Calculated properties

Q: What does DFT (r2SCAN) give for hexagonal close-packed Tm?
A: The shear modulus is 33 GPa and the Young's modulus E is 80 GPa.
Experiment gives it a shear modulus of 30.5 GPa (hcp, 300 K) and a Young's modulus of 74 GPa (CRC handbook value).

Task: estimate the r2SCAN+rVV10 result for Hf3Te2 (space group I4/mmm, No. 139).
Answer: IP of the freestanding monolayer 4.08 eV, vacuum level offset ΔE_vac between the two sides of an isolated layer 0.00 eV, calculated band gap increase from bulk to freestanding monolayer 0.00 eV, isolated-layer net areal moment density m/A 0 μB per nm² and energy cost of exfoliation per unit area (ΔE_exf) 28.4 meV/Å²

Task: estimate the DFT (r2SCAN) result for the (110) surface plane of LaNiGe2 (space group Cmcm, No. 63) (NSP calculation).
Answer: work function 2.94 eV

Task: estimate the r2SCAN+U+rVV10 result for CuMg3Cr8F48 (space group P-1, No. 2).
Answer: V/N 11.7 Å³ per atom

Task: estimate the DD-r2SCANH with spin-orbit coupling result for Zn2BeO3 (space group Cc).
Answer: calculated band gap 4.95 eV

Task: estimate the DFT (r2SCAN) result for the (001) surface plane of KSn3As3 (space group Pnma, No. 62).
Answer: r2SCAN E_ads(CO2, molecular) -0.25 eV

Task: estimate the DFT (r2SCAN) result for a neutral vacant rhodium site in AcRh3Sn2 (space group P6/mmm, No. 191) (Rh-rich regime).
Answer: formation energy 1.63 eV

Task: estimate the the study of a defect (r2SCAN, against HSE06's band edges, with one trapped carrier's self-interaction removed) result for the magnesium interstitial in ZrSn2O6 (space group P-31m, No. 162).
Answer: defect formation energy (DFE) with EF at the center of the band gap, under defect-favoring growth conditions -0.92 eV and formation energy of the interstitial with the Fermi level at midgap, referenced to the pure element -4.10 eV

Q: What does r2SCAN+rVV10 give for wittichenite BiCu3S3?
A: The mass density is 6.32 g cm⁻³, the E_hull (compound itself excluded from the hull) is 15 meV per atom and the cohesive energy is 3.73 eV atom⁻¹.
Measurements on BiCu3S3 (P212121) find a density of 6.19 g/cm³ (wittichenite).

Q: What does DFT (r2SCAN) give for CuZn8Ta15N32 (space group P1)?
A: The mass density is 9.40 g cm⁻³ and the cohesive energy is 6.00 eV atom⁻¹.

Task: estimate the r2SCAN+rVV10 result for the (011) surface plane of Ag2HgGeS4 (space group Pc, No. 7).
Answer: surface formation energy 0.36 J/m^2

Q: What does DFT (r2SCAN) give for Ti2As (space group I4/mmm, No. 139)?
A: The V/N is 15.9 Å³ per atom.

Task: estimate the the study of adsorption in HSE06+D4 (starting from r2SCAN's structures) result for the (114) surface plane of CuGa3As2Te2 (space group P-4m2, No. 115).
Answer: ΔE_O* (HSE06+D4) 1.03 eV, ΔE_S* (HSE06+D4) -0.01 eV and E_ads(O) − E_ads(S) (HSE06+D4) 1.042 eV

Task: estimate the DFT (r2SCAN) result for TaCu3 (space group Pmmn, No. 59).
Answer: V/N 13.0 Å³ per atom

Q: What does PBE0 give for Ca7Mg4AuO12 (space group Cm, No. 8)?
A: The mass density is 4.34 g cm⁻³ and the E_hull (compound itself excluded from the hull) is 139 meV per atom.

Task: estimate the r2SCAN+rVV10 result for the (01-15) surface plane of InSi6Te8 (space group R-3, No. 148).
Answer: surface formation energy 0.18 J/m^2

Task: estimate the r2SCAN+rVV10 result for the (411) surface plane of AlGeP (space group Imm2, No. 44).
Answer: surface formation energy 1.22 J/m^2

Task: estimate the DFT (r2SCAN) result for the (201) surface plane of monoclinic tridymite (SiO2) (space group Cc, No. 9) (remark: may be polar).
Answer: surface formation energy 2.40 J/m^2
In experiments on SiO2 (phase not stated), the mean surface energy is 0.307 J/m² (silica).

Q: What does r2SCAN+rVV10 give for the (210) surface of Zn3BeTe4 (space group P-43m)?
A: The surface formation energy is 0.58 J/m^2.

Q: What does r2SCAN+rVV10 give for stannite-type Cu2ZnSiTe4?
A: The γ_(001) for the most stable termination is 0.404 J/m^2.

Task: estimate the r2SCAN+D4 result for Sb4Te3 (space group R-3m, No. 166).
Answer: mass density 6.37 g cm⁻³, E_hull (compound itself excluded from the hull) 2 meV per atom and density of states at the Fermi energy 0.04 per eV per atom

Task: estimate the HSEsol result for Cu2HgSnTe2Se2 (space group C2).
Answer: calculated band gap 0.39 eV

Task: estimate the DFT (r2SCAN) result for TcFe4 (space group Fmmm, No. 69).
Answer: highest magnetic moment on any atom 2.83 μB, magnetisation μ0M 0.00 T, magnitude of the spin polarization at the Fermi level 0.00 % and energetic preference for ferromagnetism over the lowest-lying alternative ordering -10 meV per magnetic atom

Task: estimate the DFT (r2SCAN) result for Ni4Os3 (space group I4/mmm, No. 139).
Answer: mean energy for a set of vacant lattice sites 1.81 eV

Task: estimate the DFT (r2SCAN) result for the (0001) surface plane of Ca2Au6Sb (space group P-3m1, No. 164).
Answer: surface formation energy 0.64 J/m^2

Q: What does DFT (r2SCAN) give for the (011) surface plane of Cu2CdSnTe2S2 (space group Fmm2, No. 42)?
A: The surface formation energy is 0.32 J/m^2.

Task: estimate the r2SCANh result for Sn16SeS31 (space group R3m, No. 160).
Answer: calculated band gap 2.06 eV

Q: What does a hybrid's calculation of manganese's light (HSE06 ΔSCF on r2SCAN+U's structure, scaled to measurement) give for Cd2TiO4 (space group Fd-3m)?
A: The Mn²⁺ emission energy is 1.775 eV.

Q: What does DFT (r2SCAN) give for Sc9In3O2 (space group P-3m1, No. 164)?
A: The highest magnetic moment on any atom is 0.28 μB, the magnetisation μ0M is 0.16 T, the magnitude of the spin polarization at the Fermi level is 11 % and the energetic preference for ferromagnetism over the lowest-lying alternative ordering is 4 meV per magnetic atom.

Q: What does HSE06 with spin-orbit coupling where it matters, over all directions give for SrYSi4N7 (space group P63mc, No. 186)?
A: The electron band mass is 0.49 m_e.

Task: estimate the DFT (r2SCAN) result for Ga24WB7N32 (space group P1, No. 1).
Answer: E_f -0.55 eV atom⁻¹

Q: What does r2SCAN+rVV10 give for Sc2Zn3Al3 (space group Pmmm, No. 47)?
A: The elongation of the crystal's equilibrium form is 1.03, the flatness of the equilibrium crystal habit is 1.028, the percentage area of the main crystallographic form in the equilibrium habit is 23 %, the average surface energy γ_avg of the Wulff particle is 1.64 J/m^2, the formation energy E_f of 5 nm NPs is -0.189 eV atom⁻¹ and the Wulff crystal sphericity is 0.96.